[DFT-PBEsol] Ta₅W₃ (P4/mmm, no. 123): density of states within about 0.2 eV of the Fermi level = 0.879 states/eV per atom
[SCAN] 2H-gallium monosulfide, C incorporated on the Ga sublattice, 6.25% C substitution: calculated widest gap near the Fermi level = 0.401 eV, calculated gap between filled and empty levels = 0.000 eV; vs experiment: undoped GaS (beta polytype, hexagonal, P63/mmc): band gap 2.59 eV (77 K)
[r²SCAN+rVV10] AcCN2F (P21/m), neutral F vacancy, 40-atom cell: net spin moment of the cell = 1 μB, largest spin moment on one atom = 0.052 μB
[DFT-PBEsol] Ag5In2Sn2 (P-1) (remark: without LO-TO splitting): highest zone-center phonon = 146 cm⁻¹